When monoclinic RuCo2NiSi8 (P2/m) is calculated with SevenNet-l3i5 (machine-learned potential), the volume is 13.5 Å³/atom.

When α-cristobalite silica (P41212) (ε_biax = +2.4% in the (001) plane) is calculated with revPBE+D3(BJ), the volume is 13.6 Å³/atom. Measurements on unstrained SiO2 (P41212) find a volume of 14.27 Å³/atom (296 K, diffraction).

We ran DFT (LDA) on trigonal V6PN2 (P-31m) (P-31m ordering, 33% unlike pairs) and found that its volume is 11.2 Å³/atom.

We ran DFT-PBEsol on Ga2NP (P3m1) and found that its volume is 15.5 Å³/atom.

When trigonal gallium(III) oxide (P3121) is calculated with PET-OMAD-S (machine-learned potential), the volume is 13.3 Å³/atom. Experimentally, Ga2O3 (C2/m) has a volume of 10.44 Å³/atom (273 K, diffraction).

When InBSb2 (P3m1) is calculated with DFT-PBEsol, the volume is 24.0 Å³/atom.

When InAl2BN4 (P3m1) is calculated with MACE-MPA-0 (machine-learned potential), the volume is 10.7 Å³/atom.

When trigonal tellurium (P3221) (-0.8% [11-20] uniaxial strain) is calculated with DFT-PBEsol, the volume is 31.6 Å³/atom. Experiment gives unstrained Te (P3121) a volume of 34.00 Å³/atom (diffraction).